Benchmark for C6H8BrN3O2 (P21/c)

Volume. Calculations give 9.84 Å³/atom with r²SCAN+rVV10. Experiment gives 10.66 Å³/atom (293 K, diffraction).